Simulation summary

r2SCAN+D3 run on CaO4W (I41/a, #88) finished: single-crystal elastic constant C33 = 140 GPa, single-crystal elastic constant C44 = 35.3 GPa, single-crystal elastic constant C66 = 43.1 GPa [observed: C33 = 132.4 GPa (1.5 K, ultrasound velocities), C44 = 34 GPa (single crystal, 293 K), C66 = 47.7 GPa (4.2 K, ultrasound velocities)]
an optimally tuned hybrid with spin-orbit coupling run on rhombohedral perovskite CsGeI3, geometry: r2SCAN-rVV10 finished: theoretical energy band gap = 1.27 eV [observed: band gap = 1.63 eV]
LAK run on KI (Fm-3m) finished: enthalpy of formation = -1.67 eV/atom [observed: formation enthalpy = -327.7 kJ/mol (298 K, thermochemical tables)]
r2SCAN+rVV10 run on rhombohedral GeTe finished: volume = 27.2 A^3/atom [observed: GeTe (Fm-3m): volume = 27.27 Å³/atom (diffraction)]
vdW-DF-cx run on rhombohedral Bi2Se3 (R-3m, #166) finished: shear modulus (isotropic average) = 23.2 GPa, effective isotropic Young modulus Y = 57.7 GPa, orientation-averaged Poisson's ratio = 0.245, single-crystal elastic constant C11 = 85.6 GPa, single-crystal elastic constant C12 = 24.0 GPa, single-crystal elastic constant C13 = 24.3 GPa [observed: Bi2Se3 (R-3m): Young's modulus = 110.2 GPa (Se-deficient, Bi-rich, c-axis-oriented film on InP(111), nanoindentation)]
revPBE run on CuLaOS (P4/nmm, #129) finished: enthalpy of formation = -1.95 eV/atom
r2SCANh run on InNbO4 (P2/c, #13) finished: K0 = 189 GPa [observed: bulk modulus = 179 GPa (wolframite)]
HSE06 run on BaO5Y2Zn (Pnma, #62) finished: theoretical energy band gap = 4.75 eV
G0W0 and the Wannier-Mott model, for the lowest exciton, which may be dark or indirect run on Nd2Te3 (Pnma), on the r2SCAN+rVV10 structure (remark: with the binding by the Wannier–Mott model; 4f levels left out) finished: theoretical optical bandgap (Eg^opt) = 0.69 eV [observed: Nd2Te3 (phase not stated): band gap = 0.8 eV]
LDA run on CdTe finished: volume = 32.9 A^3/atom [observed: volume = 34.01 Å³/atom (diffraction)]
HSE06, corrected for spin-orbit coupling run on half-Heusler NiSnTi finished: theoretical energy band gap = 0.60 eV
revTPSS run on Ba2O18Te3V4 (C2/c, #15) finished: enthalpy of formation = -2.08 eV/atom
HSE06 run on C14 Al2Zr finished: enthalpy of formation = -0.62 eV/atom [observed: formation enthalpy = -168.9 kJ/mol (C14 Laves, MgZn2 type (hP12), 298 K, solution calorimetry in liquid Al)]
r2SCAN0 run on 8H hexagonal perovskite Ba4LiO12Ta3 finished: theoretical smallest valence-to-conduction band separation at the same k-point = 5.85 eV
revPBE run on Co2VGa (Fm-3m) finished: enthalpy of formation = -0.29 eV/atom [observed: formation enthalpy = -113.6 kJ/mol (powder, 298 K, high-temperature direct synthesis calorimetry)]
revPBE run on Fe2SnV (Fm-3m, #225) finished: spin moment at the Fe site = 1.60 μ_B, spin moment at the V site = 0.00 μ_B
optB88-vdW run on Ag2GeS3 (Cmc21) finished: lattice parameter along the a axis = 11.846 Å, lattice constant b = 7.064 Å, unit-cell edge length c = 6.544 Å [observed: a = 11.788, b = 7.075, c = 6.343 Å (300 K, synchrotron powder XRD, on the paper's own axes)]
BLYP run on scheelite-type MoO4Sr finished: static relative permittivity = 10.3 [observed: static permittivity = 9.49 (ceramic, microwave frequency)]
revTPSS run on hexagonal CrH (P63/mmc) finished: K0 = 266 GPa [observed: bulk modulus = 248 GPa (298 K, DAC XRD compression)]
r2SCAN run on cubic perovskite F3KZn finished: single-crystal elastic constant C33 = 148 GPa, single-crystal elastic constant C44 = 37.1 GPa, single-crystal elastic constant C66 = 37.1 GPa [observed: C44 = 38.1 GPa]
vdW-DF-cx run on orthorhombic BCr finished: magnetization M = 0.00 μB per atom
r2SCAN, corrected for spin-orbit coupling run on α-CoI2 finished: enthalpy of formation = -0.24 eV/atom [observed: formation enthalpy = -88.7 kJ/mol (298 K)]
r2SCAN0 run on AlFe (Pm-3m, #221) finished: spin moment at the Fe site = 2.95 μ_B [observed: ordered moment = 0 μB (for Fe)]
rVV10 run on B6Eu (Pm-3m, #221) finished: shear modulus (isotropic average) = 108 GPa, effective isotropic Young modulus Y = 263 GPa, orientation-averaged Poisson's ratio = 0.220, single-crystal elastic constant C11 = 438 GPa, single-crystal elastic constant C12 = 15.9 GPa, single-crystal elastic constant C13 = 15.9 GPa [observed: C11 = 415 GPa (single crystal, 200 K, ultrasonic), C12 = 42 GPa (single crystal, 200 K, ultrasonic)]